Simulation summary

| Compound | Space group | Case | measured | Method | Calculated band gap [eV] |
|---|---|---|---|---|---|
| Sr2CuAuO4 | C2/m | - | - | PBEsol | 1.09 |
| La₃CuO₆ | P2/m, no. 10 | - | - | evGW0@r2SCAN | 2.70 |
| Hf₂NbSe₃Te₃ | P3m1, no. 156 | under biaxial strain of -2% in the (0001) plane | - | HSE06 | 0.00 |
| SrCaIrGaO6 | Cm | +2% uniaxial strain along [001], other dimensions held | - | r2SCAN | 0.00 |
| Cs2GeClBr3 | Immm | - | - | r2SCAN | 1.51 |
| willemite-II Si₃N₄ | - | under biaxial strain of +1.5% in the (001) plane | unstrained Si3N4 (amorphous): band gap 5.0 eV (stoichiometric) | LDA | 3.78 |
| ordered In₀.₂₅Al₀.₁₂₅Ga₀.₆₂₅P₀.₇₅As₀.₂₅ | Pm, no. 6 | - | - | PBEsol0 | 2.29 |
| C₅H₁₀N₂NiO₈ | P1̄, no. 2 | pressure: 4 GPa | - | r2SCAN+rVV10 | 2.61 |
| TiAsSe₄ | P2/m, no. 10 | at the lattice parameters of TiAsS₄ | - | rev-vdW-DF2 | 0.00 |
| NaMnO₂ | P1̄, no. 2 | at the lattice parameters of AgMnO₂ | - | TASK | 0.80 |
| SnBr2 | Pnma | - | band gap 3.4 eV (powder, 300 K, diffuse reflectance) | GW (G0W0@r2SCAN) | 3.59 |
| VPd₆In | P4/mmm, no. 123 | pressure: 2.5 GPa | - | PBEsol+DMFT | 0.00 |
| C6H2Cl4 | P21/c | - | - | M05-2X | 7.12 |
| SbGaO₂Se | P4mm, no. 99 | under biaxial strain of -1.5% in the (001) plane | - | r2SCAN0 | 2.75 |
| Sn₃As₂Se₆ | P3̄1m, no. 162 | - | - | SOGGA | 0.00 |
| Cu2ZnGeS2Te2 | C2 | +1.2% biaxial strain in the (001) plane | - | HSEsol+SOC | 0.92 |
| NbSbTe | P4/nmm, no. 129 | - | - | r2SCAN | 0.00 |
| TaV2C2 | Immm | on the lattice of ZrV2C2 | - | HSE06 | 0.00 |
| TaNbW6 | Cmmm | - | - | r2SCAN+rVV10 | 0.00 |
| NiCu₃Al₈ | C222, no. 21 | pressure: 12 GPa | - | TASK | 0.00 |
| HfScCu2Si2 | P21/m | +1.2% biaxial strain in the (100) plane | - | r2SCAN | 0.00 |
| CaK₂Se₂ | P3̄m1, no. 164 | (101̄0) plane strained biaxially by +1.6%, remaining dimensions unchanged | - | HSE06 | 2.80 |
| Fe₃CoSi₄ | R3, no. 146 | under biaxial strain of +3.6% in the (0001) plane | - | PBEsol | 0.00 |
| C₄H₁₀F₄SiS₂ | P2₁/c, no. 14 | at the lattice parameters of C₄H₁₀F₄GeS₂ | - | HSE06+D3 | 6.70 |
| Ag7Cu | R-3m | -1% biaxial strain in the (0001) plane | - | PBEsol | 0.00 |
| LaBaO₂Br | I4mm, no. 107 | at the lattice parameters of LaPbO₂Br | - | RS-DDH | 5.17 |
| TaMoC₂ | P6̄m2, no. 187 | applied [0001]–[112̄0] shear of +6.75% | - | PBEsol+DMFT | 0.00 |
| ordered Cd₀.₇₅Zn₀.₂₅S₀.₇₅Te₀.₂₅ | P3m1, no. 156 | - | - | HSE06 | 0.62 |
| LaCuSeSO₈ | P3m1, no. 156 | - | - | HSE06 | 2.34 |
| InN | F4̄3m, no. 216 | applied [110]–[001] shear of +4.5% | unstrained InN (zincblende, F-43m): band gap 0.61 eV (direct) | r2SCAN+D3(BJ) | 0.00 |
| NaCN | R3m, no. 160 | - | - | BEEF-vdW | 5.44 |
| cubic GeSe | - | pressure: 2 GPa | GeSe (Pnma) at ambient pressure: band gap 1.13 eV (single crystal, room-temperature absorption) | N12 | 0.00 |